Sn$_4$GeS$_4$Se in R3m by PBEsol → V/N 23.3 A^3/atom
Pb$_2$MgSn$_2$S$_5$ in R-3m by PET-OMat-S (machine-learned potential) → V/N 24.4 A^3/atom
GaScAl$_2$N$_4$ in I-4m2 by PBEsol → V/N 9.4 A^3/atom
ZnTaVO$_6$ in Cm by PBEsol → V/N 11.5 A^3/atom
LaAlS$_3$ in R-3c by MACE-MPA-0+D3(BJ) (machine-learned potential) → V/N 19.9 A^3/atom
Mo$_3$Ru$_3$Ga$_2$ in R3m, +3% biaxial strain parallel to (0001) by r2SCAN → V/N 14.9 A^3/atom
omega-molybdenum by EAM (force field) (remark: doubtful: it relaxed to a cell whose proportions differ from the given one's by over 8%) → V/N 16.9 A^3/atom; vs experiment: Mo (Im-3m): volume = 15.59 Å³/atom (diffraction)
Cs$_2$TlCl$_5$ in I4mm, uniaxial strain ∥ [110]: -1.5% by PET-OMat-S (machine-learned potential) → V/N 39.6 A^3/atom; vs experiment: unstrained Cs2TlCl5 (Pnma): volume = 32.49 Å³/atom (diffraction)
Ni2Fe2Co2Pd in Cm, R3m order with 25% unlike pairs by MACE-MPA-0 (machine-learned potential) → V/N 12.1 A^3/atom
θ-tantalum(III) nitride, -2.4% biaxial strain parallel to (10-10) by vdW-DF3-opt2 → V/N 10.4 A^3/atom; vs experiment: unstrained TaN (P-6m2): volume = 10.78 Å³/atom (diffraction)
Rb$_2$O$_8$IBr in I-4m2, at 2.5 GPa by r2SCAN → V/N 17.5 A^3/atom
RuZr5N5 in C2/m, +1.5% uniaxial strain along [100] by r2SCAN → V/N 12.9 A^3/atom
rutile niobium(IV) oxide in P4$_2$/mnm by HISS → V/N 11.5 A^3/atom; vs experiment: NbO2 (I41/a): volume = 11.69 Å³/atom (diffraction)
Ti$_2$Pt$_2$InSb in I-42d by r2SCAN → V/N 19.8 A^3/atom
ZnInGaSe$_3$Te in P1, P1 atomic arrangement with 100% mixed pairs by HSE06 → V/N 28.0 A^3/atom
P$_8$Te$_9$ in R-3m by rev-vdW-DF2 → V/N 24.4 A^3/atom